First-principles data

RhSr2BaO5 [Immm]; PBEsol; formation energy -2.27 eV/atom
yttrium oxybromide (YOBr) [R-3m]; HSE06+D3; volume 21.1 Å³/atom
strontium metavanadate (SrV2O6) [P-31m]; TM; computed smallest direct gap 1.779 eV
PtAl2 [Cmc21]; LDA; volume 15.4 Å³/atom; vs expt.: PtAl2 (Fm-3m): volume = 17.20 Å³/atom (diffraction)
InLaS2 [R-3m], at 0.5 GPa; HSE06; change in volume -1.177 %
Bi3Cd4K [P4/mmm]; r2SCAN; reflectance at 589 nm 50.60 %; refractive index at 589 nm 3.990; extinction coefficient at 589 nm 2.721; refractive index at 193 nm 0.548; extinction coefficient at 193 nm 1.748
Mo4V9 [R-3m]; r2SCAN; volume 14.1 Å³/atom
HgCd4S4Te [Imm2]; PET-OMAD-S (machine-learned potential); shear modulus (Hill average) 14.98 GPa; Young's modulus (Hill average) 41.19 GPa; Poisson's ratio (Hill average) 0.375; longitudinal speed of sound in a polycrystal 3.635 km/s; transverse speed of sound in a polycrystal 1.627 km/s; elastic Debye temperature 183.1 K
Sn4ZnTe5 [I4/mmm]; PBEsol; density of states within about 0.2 eV of the Fermi level 0.178 states/eV per atom
FePtNi4 [Cmmm], +1.5% biaxial strain in the (100) plane; EAM (force field); energy relative to the unstrained cell 2.420 meV/atom; mean in-plane stress, positive in tension 2.168 GPa
W2Al2O7 [C2/m], at 10 GPa; PBEsol; volume 10.2 Å³/atom
Mn2Ge [P63/mmc], no spin; BEEF-vdW; volume 12.0 Å³/atom